Calculated properties

We ran optB88-vdW on the (112̄0) rhombohedral SnCdTe₂ surface (#166) (8.7 Å thick film) and found that its E_vac − E_CBM is 4.58 eV.
We ran r2SCAN+D3(BJ) on an atomically thin sheet of skippenite (Bi₂Se₂Te) (1 layer thick) and found that its E_vac − E_CBM is 4.68 eV.
We ran DFT-PBEsol on the (010) monoclinic Ge₂SiN₄ surface (#11) (7.6 Å thick film) and found that its E_vac − E_CBM is 4.90 eV.
Experimentally, BiSI (Pnma) has an electron affinity of 4.3 eV (film, nanostructure, UPS ionisation energy minus optical gap). We ran DFT-PBEsol on the (010) surface of demicheleite-(I) (BiSI) (Pnma) (8.4 Å film) and found that its E_vac − E_CBM is 4.11 eV.
When Ta2O5 (phase not stated) is measured, the electron affinity is 3.2 eV. We ran DFT-PBE on the (010) surface of Ta2O5 (Cmmm) (13.0 Å film) and found that its E_vac − E_CBM is 4.48 eV.
We ran r2SCAN+D3(BJ) on an atomically thin sheet of monoclinic Hf₂SnS₆ (#12) (2-layer) and found that its E_vac − E_CBM is 5.52 eV.
When a sheet of Sn3Se2S4 (P-1) (2 layers) is calculated with r2SCAN+D3(BJ), the E_vac − E_CBM is 5.18 eV.
We ran DFT-r2SCAN on the (001) tetragonal LiScO₂ surface (#92) (8.2 Å thick film) and found that its E_vac − E_CBM is 1.32 eV.